Computed values

calcium hydride (Fm-3m) | DFT (PBEsol) | calculated density 1.812 g/cm3 | mean distance to the closest neighbouring atom 2.322 Å | lattice parameter a 5.363 Å | average distance from the H site to its 4 nearest neighbors 2.322 Å; vs observed: CaH2 (orthorhombic, Pnma): density = 1.9 g/cm³ (calculated from unit cell)
TiGeO4 (P-42_1m) | DFT (PBEsol) | hole eff. mass (directional harmonic avg.) 1.633 m₀
YInGa2O6 (R3) | LDA (VWN) (remark: doubtful) | hole eff. mass (directional harmonic avg.) 3.072 m₀
ordered MnSe0.25Te0.75 (P4mm), +1% isotropic strain within the (001) plane | DFT (PBE) | maximum spin magnetic moment on a single atom 3.630 Bohr magnetons
sodium yttrium fluoride (R-3m) | PBE0@PBE | computed lowest direct bandgap 10.05 eV
bismuth monotelluride (P-3m1), -1.6% isotropic strain within the (0001) plane | PBE+D3(BJ) | lattice strain perpendicular to the (0001) planes 1.802 %
ordered PbS0.25Se0.25Te0.5 (Pmm2), -1.6% isotropic strain within the (001) plane | PET-MAD-S 1.6 (machine-learned potential) | mean atomic volume 31.1 Å^3/atom
Co4N (Pm-3m), on the lattice of Mn4N | DFT (PBE) | magnetic moment 1.28 Bohr magnetons per atom
CsCl-type AgLi (Pm-3m) | PW91 (remark: without LO-TO splitting) | highest phonon wavenumber at q = 0 (without LO–TO splitting) 328 cm⁻¹
bct tin (I4/mmm) | DFT (PBEsol) | B0 55 GPa; vs observed: bulk modulus = 56.65 GPa (body-centered tetragonal, high-pressure phase, extrapolated to zero pressure, diamond anvil XRD)
Sc2TeSe (P3m1), +1.6% biaxial strain in the (0001) plane | vdW-DF2 (remark: doubtful: the average over energy may be far from the value at the Fermi level itself, and can even change the other way) | average DOS within approximately ±0.4 eV of the Fermi level 0.619 states/eV per atom
NiCoSi4 (R-3m), +1% isotropic strain within the (10-10) plane | DFT (PBEsol) | average DOS within approximately ±0.2 eV of the Fermi level 0.182 states/eV per atom | energy difference ΔE with respect to the unstrained lattice 2.428 meV/atom | mean biaxial stress (tension positive) 3.004 GPa
Ba3CaSb2O (P4/mmm) | DFT (PBE) | calculated density 3.959 g/cm3 | mean distance to the closest neighbouring atom 2.828 Å | lattice parameter a 4.875 Å | c 12.56 Å | average distance from the Sb site to its first coordination shell 2.946 Å
hexagonal-diamond Ge (P63/mmc), +3% uniaxial strain along [11-20], other dimensions held | rev-vdW-DF2 | energy difference ΔE with respect to the unstrained lattice 7.422 meV/atom | tension-positive uniaxial stress 3.241 GPa
SRO (Imma) | vdW-DF-C09 | mean atomic volume 12.0 Å^3/atom; vs observed: SrRuO3 (Pnma): volume = 12.08 Å³/atom (diffraction)
BeCd4Te5 (R3m) | PET-MAD-S 1.6 (machine-learned potential) | mean atomic volume 32.6 Å^3/atom